{"compound": "delafossite PdCoO2", "space_group": "R-3m", "system": "(11-20) surface, 8.4 Å film", "experiment": "bulk PdCoO2 (R-3m): band gap 0 eV (a metal, no gap)", "method": "DFT (PBE)", "calculated band gap [eV]": 0.0}